Formula & Symmetry & Case & Method & Result & experimental value \\
\hline
Ti$_3$HfLa$_4$O$_{14}$ & R-3m, rhombohedral & ε$_{biax}$ = -1.2% in the (0001) plane & PBE & strain perpendicular to the (0001) plane 1.054 % & - \\
Zn$_2$CdMg$_3$O$_6$ & Cm, monoclinic & +2% (001) biaxial strain, out-of-plane dimension fixed & PBEsol & strain-induced change in total energy 7.742 meV/atom; mean in-plane normal stress in the tension-positive convention 4.819 GPa & - \\
Ni$_2$MgO$_3$ & P-3m1, trigonal & - & rigid-ion Morse (force field) & G$_H$ 110.6 GPa; Hill-averaged Young's modulus 276.6 GPa; second-order elastic constant C$_{11}$ 333.3 GPa; second-order elastic constant C$_{12}$ 111.1 GPa; second-order elastic constant C$_{13}$ 109.2 GPa; second-order elastic constant C$_{33}$ 334.9 GPa & - \\
Tl2ClI & Amm2 & -1.5% uniaxial strain along [100] & GLLB-SC & hole eff. mass (directional harmonic avg.) 0.366 m₀ & - \\
VHf$_3$S$_8$ & P-3m1, trigonal & +2% (0001) biaxial strain, out-of-plane dimension fixed & LDA+U & total magnetic moment per atom 0.01 μ_B/atom & - \\
SnGeSi4N8 & Pm & - & HSE03 & theoretical energy gap 3.99 eV & - \\
CoPdNiSi6 & Imm2 & +0.8% uniaxial strain along [010] & PBEsol & atomic volume 13.7 A^3/atom & - \\
Eu2GaAl3 & R-3m & - & WC & largest atomic spin magnetic moment 7.086 μB & - \\
MoVGe$_4$ & P2$_1$/m, monoclinic & -3% [100] uniaxial strain, lateral dimensions fixed & SevenNet-0 (machine-learned potential) & strain-induced change in total energy 9.641 meV/atom; longitudinal stress in uniaxial tension (+) or compression (−) -6.747 GPa & - \\
TiCl$_3$ & - & 2D form & LDA & total magnetic moment per atom 0.25 μ_B/atom & - \\
ordered WS$_{1.5}$Se$_{0.5}$ & Pmm2, orthorhombic & uniaxial [001] strain of -1% & PBE+D3(BJ) & cell parameter a 3.191 Å; b-axis length 12.36 Å; unit-cell edge length c 5.457 Å; theoretical density 8.377 g/cc; ⟨d$_{NN}$⟩ 2.422 Å; minimum first-shell coordination distance d$_{min}$ of Se 2.521 Å & - \\
GaCuSe$_2$ & Cm, monoclinic & - & PBE & atomic volume 23.7 A^3/atom & GaCuSe2 (I-42d): volume 21.76 Å³/atom (293 K, diffraction) \\